First-principles data

[MACE-MPA-0 (machine-learned potential)] Ru in Cmcm, orthorhombic: volume = 14 Å³/atom; vs measured: Ru (P63/mmc): volume 13.57 Å³/atom (diffraction)
[r²SCAN] MoAs2 (molybdenum arsenide) in C2/m, monoclinic: volume = 17 Å³/atom; vs measured: MoAs2 (C2): volume 16.77 Å³/atom (diffraction)
[LDA] KNa3Te2 (potassium sodium telluride) in P-4m2, tetragonal: volume = 33 Å³/atom
[PET-OMat-S+D3(BJ) (machine-learned potential)] Ga3PAs2 in Imm2, orthorhombic: volume = 22 Å³/atom
[PBEsol] Sr2ZrTiO6 (strontium zirconium titanium oxide) in I4/m, tetragonal: volume = 13 Å³/atom
[r2SCAN+D3(BJ)] 1T-VS2: volume = 17 Å³/atom
[PBEsol] rock-salt NiO (remark: not the ground state): volume = 9 Å³/atom; vs measured: volume 9.12 Å³/atom (diffraction)
[PET-OMAD-S (machine-learned potential)] orthorhombic tridymite (SiO2) in C2221, orthorhombic: volume = 15 Å³/atom; vs measured: volume 15.08 Å³/atom (diffraction)